Computed values

TaNbC2 (R3m) | hybrid DFT (HSE06) | V/N 11.2 Å3/atom
Ti4TaV3Mn2 (Amm2) | BEEF-vdW | V/N 14.7 Å3/atom
LaPtSbO6 (P312), -1.6% biaxial strain in the (0001) plane | MACE-MPA-0 (machine-learned potential) | V/N 14.1 Å3/atom
Nb2VRh (P4/mmm) | rVV10 | V/N 16.4 Å3/atom
cubic cadmium peroxide (Pa-3) | r2SCANh+SOC | V/N 12.4 Å3/atom
GaIn2BP4 (Amm2) | DFT (PBEsol) | V/N 20.1 Å3/atom
ScAgO (P4/nmm) | DFT (PBEsol) | V/N 15.3 Å3/atom
InGa3Sb2 (P-3m1) | DFT (PBEsol) | V/N 22.6 Å3/atom
B20 RuGe (P213) | DFT (PBEsol) | V/N 14.1 Å3/atom
AuCu5Sn2 (I4/mmm) | PBEsol+D3(BJ) | V/N 14.1 Å3/atom
Mg2SnGeAsP3 (P1) | DFT (r2SCAN) | V/N 24.1 Å3/atom
PdSe2Br6 (P-1), at 3 GPa | r2SCAN+D3(BJ) | V/N 26.3 Å3/atom
InGaN2 (R-3m) | PET-OMat-S (machine-learned potential) | V/N 11.4 Å3/atom
Mg4CdO5 (I4/m) | PET-MAD-S 1.6 (machine-learned potential) | V/N 10.1 Å3/atom
Ti2W2C3 (I4/mmm) | vdW-DF-cx | V/N 11.4 Å3/atom
In4Al2As3Sb3 (P3m1) | MACE-MPA-0 (machine-learned potential) | V/N 30.8 Å3/atom
BaVN3 (Cmcm), at 16 GPa | DFT (PBEsol) | V/N 13.3 Å3/atom
OsOI2 (Immm) | DFT (LDA) | V/N 23.1 Å3/atom
IrPtCuGa (F-43m) | MS0 | V/N 13.2 Å3/atom
CoSi2 (cobalt disilicide) (I4/mcm), at 4.5 GPa | PET-OMAD-S (machine-learned potential) | V/N 11.5 Å3/atom; vs experiment: CoSi2 (Fm-3m) at ambient pressure: volume = 12.87 Å³/atom (diffraction)
Sc2S3 (scandium(III) sulfide) (Fddd) | PET-OMAD-S (machine-learned potential) | V/N 20.5 Å3/atom
Hf2Ge2SeS (P4mm) | DFT (r2SCAN) | V/N 18.1 Å3/atom
YHfZr2N (P4/mmm) | PET-MAD-S 1.6 (machine-learned potential) | V/N 19.8 Å3/atom
In2SbP (P-4m2) | r2SCAN+D3(BJ) | V/N 29.8 Å3/atom